Simulation summary

- chromite (FeCr2O4), -2% isotropic strain within the (001) plane: DFT (PBEsol) largest local magnetic moment (spin contribution) 2.989 μB, strain-induced change in total energy 6.291 meV/atom, mean in-plane stress σ_∥ (positive = tensile) -5.013 GPa
- rhombohedral Ru4SiGe3 (space group R3): HSE06 hybrid DFT calculated band gap 0.6 eV
- Bi-I, uniaxially strained by -3% along [1-100]: AM05 (remark: doubtful) average DOS within approximately ±0.2 eV of the Fermi level 0.105 states/eV per atom
- La2CuAl (space group P4/mmm): revPBE+D3(BJ) average DOS within approximately ±0.2 eV of the Fermi level 0.866 states/eV per atom, average band velocity magnitude at E_F 3.221 10⁵ m/s
- wurtzite BN, (10-10) plane strained biaxially by +1.6%, remaining dimensions unchanged: r2SCAN+D3(BJ)-ATM lowest zone-centre optic mode frequency (negative when imaginary) 482.4 1/cm, ⟨ε_∞⟩ 4.496; vs measured: unstrained BN (F-43m): electronic permittivity 4.46
- ScSi3 (space group Pm-3m), on the lattice of ScGa3: DFT (PBE) polycrystalline longitudinal sound velocity 5.423 km s⁻¹, polycrystalline shear wave velocity 2.889 km s⁻¹, θ_D from elastic constants 369.7 K
- KBaHfNbO6 (space group F-43m): DFT (PBEsol) (remark: doubtful) direction-averaged hole mass m_h (harmonic mean) 1.371 m_e
- trigonal Al6N5Sb (space group P3m1): PET-OMat-S (machine-learned potential) elastic constant C11 267.2 GPa, elastic constant C12 109.4 GPa, elastic constant C13 42.44 GPa, elastic constant C33 202.1 GPa, elastic constant C44 -86.98 GPa
- tetragonal Ni12Ga3Sn (space group P4/mmm): DFT (PBE) lattice constant a 3.627 Å, lattice parameter c 14.35 Å
- hcp Sc, at 3 gigapascals: MACE-MPA-0 (machine-learned potential) (remark: without LO-TO splitting) top zone-centre optical mode 241 1/cm; vs measured: Sc (P63/mmc) at ambient pressure: highest zone-centre phonon 230.5 cm⁻¹ (inelastic neutron scattering)
- cubic Mg4Ag3Au (space group Im-3m), -0.75% isotropic strain within the (001) plane: MACE-MPA-0 (machine-learned potential) average volume per atom 18 A^3/atom
- cubic Mn2AgTe4 (space group Fd-3m): DFT (PBEsol) formation energy -0.1 eV/atom
- orthorhombic Ge2SiC (space group Pmm2), uniaxially strained by -1% along [010]: DFT (PBE) lattice constant a 3.211 Å, b-axis lattice constant 3.772 Å, lattice parameter c 5.369 Å, volumetric mass density 4.733 g cm⁻³, mean NN distance 2.077 Å, distance from germanium to the closest atom in its first coordination shell 2.116 Å
- YFe3Ga2 (space group P6/mmm): DFT (PBE) total magnetic moment per atom 0.9 μ_B/atom
- monoclinic Y2Al3BN6 (space group Cm): DFT (PBEsol) average volume per atom 12 A^3/atom
- trigonal InGaPAs (space group P3m1), -1.6% isotropic strain within the (0001) plane: DFT (PBEsol) lattice constant a 3.991 Å, lattice parameter c 6.795 Å, volumetric mass density 5.145 g cm⁻³, mean NN distance 2.454 Å, distance from arsenic to the closest atom in its first coordination shell 2.444 Å, distance from As to its farthest first-shell neighbor 2.547 Å
- orthorhombic RuCoNiSi6 (space group Imm2), +1% isotropic strain within the (001) plane: DFT (PBE) lattice constant a 3.850 Å, b-axis lattice constant 5.651 Å, lattice parameter c 11.46 Å, volumetric mass density 5.159 g cm⁻³, mean NN distance 2.345 Å, distance from silicon to the closest atom in its first coordination shell 2.322 Å
- monoclinic H4MgZnO4 (space group C2/m): r2SCAN+D3(BJ) calculated lowest direct bandgap 4.086 eV
- orthorhombic Ti2W5 (space group Fmmm), +1.5% [001] uniaxial strain, lateral dimensions fixed: DFT (PBE) average DOS within approximately ±0.2 eV of the Fermi level 0.898 states/eV per atom
- hexagonal RhPtCu6 (space group P-6m2), +1% isotropic strain within the (10-10) plane: DFT (PBEsol) calculated band gap 0.0 eV
- orthorhombic SrYIr4C4 (space group F222): PET-MAD-S 1.6 (machine-learned potential) (remark: without LO-TO splitting) top zone-centre optical mode 756 1/cm
- monoclinic LaTaO4 (space group P2/c): RPBE direction-averaged hole mass m_h (harmonic mean) 1.950 m_e
- TiO2(B) (space group C2/m), +1.5% uniaxial strain along [010], other dimensions held: DFT (PBEsol) (remark: doubtful) electron band mass 2.15 m_e; vs measured: unstrained TiO2 (anatase, I41/amd): electron mass 1 m_e (single crystal)
- trigonal Mg3CdZn2S6 (space group P3m1): DFT (PBEsol) electron band mass 0.19 m_e
- cubic BaTiO3, strained +2.25% in shear between [110] and [001]: rigid-ion Morse (force field) strain-induced change in total energy 2.644 meV/atom, σ_shear 2.937 GPa
- MgZnO2 (space group C2/m): DFT (PBE) lattice constant a 10.08 Å, b-axis lattice constant 3.039 Å, lattice parameter c 5.251 Å, volumetric mass density 5.105 g cm⁻³, mean NN distance 2.134 Å, lattice angle β of the conventional cell 100.1 °
- Mn2AlAs (space group P21): DFT (PBEsol) total magnetic moment per atom 1.0 μ_B/atom
- Mg3ZnO4 (space group P4/mmm), -4.5% uniaxial strain along [001]: revPBE+D3(BJ) average volume per atom 9 A^3/atom
- rhombohedral LiCu3O2 (space group R-3m): DFT (PBEsol) bulk modulus B 96 GPa
- cubic PbGeSi4N8 (space group F-43m): revPBE calculated band gap 2.0 eV
- rhombohedral ScInO3 (space group R32): DFT-LDA (remark: doubtful: it includes the strain energy of another functional's geometry) formation energy -2.9 eV/atom
- ZrTiSnSe6, 2D sheet, +2.4% in-plane biaxial strain: r2SCAN meta-GGA EA 5.5 eV